Simulation summary

1. orthorhombic lead titanium tin oxide Pb2TiSnO6 in Pmm2, applied [010]–[001] shear of +1.8%: GGA-PBEsol average nearest-neighbor distance 2.040 Å, shortest bond length from O to its first coordination sphere 1.781 Å, longest O bond length in the first coordination shell 2.141 Å
2. rhombohedral intermetallic CoCuAl2 in R3m: PET-OMat-S (machine-learned potential) K_0 115 GPa
3. orthorhombic GaAlNP in Pmm2, ε_[100] = +1%, uniaxial: GGA-PBE unit-cell parameter a 3.545 Å, unit cell dimension b 3.573 Å, cell parameter along the c axis 4.920 Å, ρ 3.775 g/cm³, average nearest-neighbor distance 2.089 Å, shortest bond length from N to its first coordination sphere 1.984 Å
4. NaMo6Se8 in R-3, +1.2% biaxial strain in the (0001) plane: GGA-PBEsol unit-cell parameter a 9.588 Å, cell parameter along the c axis 11.65 Å, ρ 6.607 g/cm³, average nearest-neighbor distance 2.536 Å, shortest bond length from Mo to its first coordination sphere 2.507 Å, longest Mo bond length in the first coordination shell 2.733 Å [measured: unstrained NaMo6Se8 (R-3): a = 9.572, c = 11.716 Å (300 K, diffraction)]